crystal & space group & system & method & remark & result & experiment \\
\hline
rubidium hexafluoroiridate(V) & R$\bar{3}$m & with the lattice vectors of KIrF$_{6}$ & DFT-PBEsol & - & largest atomic spin magnetic moment 0.987 Bohr magnetons & - \\
coloradoite (mercuric telluride) & - & - & SCAN & - & mean atomic volume 34 Å3/atom & volume = 33.50 Å³/atom (diffraction) \\
Ge$_{3}$O$_{4}$ & P2$_{1}$/c & +0.75% axial strain in the [001] direction & r2SCAN+rVV10 & - & calculated lowest direct bandgap 2.938 eV & - \\
CdAlSiN3 & P21 & - & G0W0+BSE & - & real part of the complex refractive index at 589 nm with excitonic effects 2.260 & - \\
Pt$_{2}$IBr$_{3}$ & P1 & - & DFT-r2SCAN & - & relative permittivity ε$_{r}$ (electronic contribution, averaged over directions) 6.317; directionally averaged long-wavelength refractive index 2.513 & - \\
lithium sodium indium chloride (Li$_{2}$NaInCl$_{6}$) & R3 & -2.4% (10$\bar{1}$0) biaxial strain & PET-OMat-S (machine-learned potential) & - & lowest zone-center optical phonon frequency (negative if imaginary) 77.21 cm^-1 & - \\
In4NAs3 & Amm2 & -1.5% biaxial strain in the (001) plane & DFT (LDA) & - & DOS within ~0.2 eV of E$_{F}$ 0.162 states/eV per atom & - \\
rhenium molybdenum sulfide (ReMoS$_{4}$) & Amm2 & - & HSE06+D3(BJ) & - & formation energy per atom -0.7 eV per atom & - \\
CsGaPH & P3m1 & - & DFT-HSE06 & - & formation energy per atom -0.4 eV per atom & - \\
GeSi$_{3}$ & R3m & -0.8% (0001) biaxial strain & DFT-PBEsol & - & total energy per atom referenced to zero strain 1.740 meV/atom; average in-plane stress (tensile positive) -1.700 GPa & - \\
intermetallic Hf$_{4}$RhIn & P4/mmm & +2.4% (001) biaxial strain, out-of-plane dimension fixed & DFT-PBEsol & without LO-TO splitting & ω$_{max}$(Γ) 161 cm^-1 & - \\
face-centered cubic palladium & - & +0.75% (111) biaxial strain & HISS & - & calculated bandgap 0.0 eV & unstrained Pd (Fm-3m): band gap = 0 eV (a metal, no gap) \\
trirutile-type magnesium tantalate & - & - & DFT-HSE06 & - & mean atomic volume 11 Å3/atom & volume = 11.38 Å³/atom (diffraction) \\
intermetallic TiRhNi$_{2}$ & I4/mmm & - & PBEsol+SOC & - & total magnetic moment per atom 0.2 μB per atom & - \\
tin silicide (Sn$_{3}$Si$_{5}$) & I$\bar{4}$2m & - & r2SCAN+rVV10 & - & mean atomic volume 25 Å3/atom & - \\
MnCo2Ge & Fm-3m & at 7.5 GPa & DFT-r2SCAN & - & lowest zone-center optical phonon frequency (negative if imaginary) 237.9 cm^-1 & - \\
La$_{3}$YTeSe$_{3}$At$_{4}$ & Cm & - & optB86b-vdW & doubtful: it includes the strain energy of another functional's geometry & alloy formation enthalpy from the Cm parent compounds La$_{4}$TeSe$_{3}$At$_{4}$ and Y$_{4}$TeSe$_{3}$At$_{4}$ 11.16 meV/atom & - \\
Ga2InAlN2As2 & No. 6 & +1.5% biaxial strain parallel to (001) & PET-OMat-S (machine-learned potential) & - & mean atomic volume 18 Å3/atom & - \\
Pb$_{3}$Sn$_{2}$Se$_{4}$Te & R3m & - & vdW-DF3-opt2 & doubtful: it includes the strain energy of another functional's geometry & formation energy per atom -0.5 eV per atom & - \\
magnesium cyanamide & P6$_{3}$/mmc & shear strain of +4.5% between the [1$\bar{1}$00] and [0001] directions & OFR2 & - & calculated bandgap 3.6 eV & - \\
Y$_{3}$ScC$_{2}$Te$_{2}$ & P3m1 & with the lattice vectors of Y$_{3}$ScC$_{2}$Se$_{2}$ & TPSS & - & calculated bandgap 0.0 eV & - \\
W2Rh3Zn & P4/mmm & - & PET-OMat-S (machine-learned potential) & - & lowest zone-center optical phonon frequency (negative if imaginary) 79.35 cm^-1 & - \\
SrAgCuGe2 & I-4m2 & - & DFT-HSE06 & without LO-TO splitting & ω$_{max}$(Γ) 215 cm^-1 & - \\
vanadium boride (VB$_{3}$) & R$\bar{3}$m & - & optB88-vdW & - & formation energy per atom -0.4 eV per atom & - \\
intermetallic Ca$_{2}$CoNi$_{2}$ & C2/m & - & DFT-HSE06 & not the ground state & formation energy per atom -0.1 eV per atom & - \\
NaH$_{3}$N$_{3}$C$_{3}$O$_{3}$Cl & R3m & -1.5% (0001) biaxial strain & evGW@r2SCAN & - & calculated lowest direct bandgap 9.552 eV & - \\
Mg$_{6}$SO$_{3}$Se$_{2}$ & P1 & +1% (100) biaxial strain & DD-RSH-CAM & - & calculated lowest direct bandgap 3.606 eV & - \\
Ta$_{2}$Si$_{3}$C$_{5}$ & P3m1 & -0.75% axial strain in the [0001] direction & DFT (LDA) & - & DOS within ~0.2 eV of E$_{F}$ 0.302 states/eV per atom & - \\
lutetium aluminum tantalum oxide (LuAlTa$_{2}$O$_{8}$) & P2/m & - & DFT-HSE06 & - & calculated lowest direct bandgap 3.909 eV & - \\
intermetallic NbVW$_{2}$ & Fm$\bar{3}$m & - & DFT-PBEsol & without LO-TO splitting & ω$_{max}$(Γ) 275 cm^-1 & - \\
HfNbSe2Te2 & P-3m1 & on the lattice of HfTiSe2Te2 & rVV10 & - & lowest zone-center optical phonon frequency (negative if imaginary) 28.39 cm^-1 & - \\
PS & C2/c & P = 1 GPa & rVV10 & - & calculated bandgap 1.7 eV & - \\